First-principles data

crystal & space group & theory & result & lab value \\
\hline
MgZn3O4 & Pmn21 & hybrid DFT (HSE06) & calculated band-gap energy 3.23 eV & Mg0.25Zn0.75O (alloy, wurtzite, P63mc): band gap 3.8 eV (film, 300 K, optical absorption) \\
(1 0 0) triclinic FePrGe$_{2}$ surface & P$\bar{1}$ & DFT (r2SCAN) & surface formation energy 0.90 J/m² & - \\